DFT results

Formula & Symmetry & Functional & Result & measured \\
\hline
BaMg2Bi2 & I4/mmm, No. 139 & PET-MAD-S 1.6 (machine-learned potential) & elastic stiffness coefficient c44 10.07 GPa; VRH Poisson's ratio 0.282; aggregate compressional wave velocity V_P 2.921 km s⁻¹; transverse acoustic velocity v_T in polycrystalline form 1.610 km s⁻¹; Debye temperature from elastic constants 167.2 K & - \\
ZrIr2Pd & P4/mmm, No. 123 & PET-OMat-S (machine-learned potential) & elastic stiffness coefficient c44 157.7 GPa; VRH Poisson's ratio 0.260; aggregate compressional wave velocity V_P 5.069 km s⁻¹; transverse acoustic velocity v_T in polycrystalline form 2.888 km s⁻¹; Debye temperature from elastic constants 380.1 K & - \\
Pd & Fm-3m & DFT (LDA) & elastic stiffness coefficient c44 78.91 GPa; VRH Poisson's ratio 0.385; aggregate compressional wave velocity V_P 4.918 km s⁻¹; transverse acoustic velocity v_T in polycrystalline form 2.128 km s⁻¹; Debye temperature from elastic constants 295.6 K & C44 = 71.7 GPa (at room temperature, on a single crystal), Poisson's ratio = 0.39 (fcc, 298 K, annealed), longitudinal speed of sound = 4.68 km/s (polycrystal), transverse speed of sound = 2.005 km/s (cubic, 0 K), Debye temperature = 270 K (fcc) \\
ordered In0.25Ga0.25Al0.5Sb & P-42m, No. 111 & PET-OMat-S+D3(BJ) (machine-learned potential) & elastic stiffness coefficient c44 32.84 GPa; VRH Poisson's ratio 0.284; empirically estimated Vickers hardness 3.696 GPa; aggregate compressional wave velocity V_P 4.048 km s⁻¹; transverse acoustic velocity v_T in polycrystalline form 2.224 km s⁻¹; Debye temperature from elastic constants 236.4 K & - \\